{"formula": "chalcocyanite (CuSO4)", "case": "geometry optimized at the r²SCAN-D4 level", "xc": "HSE06", "remark": "on the structure from r²SCAN+D4, of the electrons alone, at long wavelengths", "n": 1.74, "optical anisotropy Δn": 0.0204, "observed": "refractive index 1.733 (chalcocyanite, at 589 nm)"}
{"formula": "YCu2", "sg": "#74", "xc": "PBEsol", "volume per atom [Å³ per atom]": 17.1, "observed": "volume 18.07 Å³/atom (diffraction)"}
{"formula": "millerite (NiS)", "sg": "#160", "xc": "revPBE", "total magnetic moment per atom [Bohr magnetons per atom]": 0.00}
{"formula": "NaCl-type YbP", "xc": "vdW-DF3-opt2", "enthalpy of formation [eV/atom]": -1.26}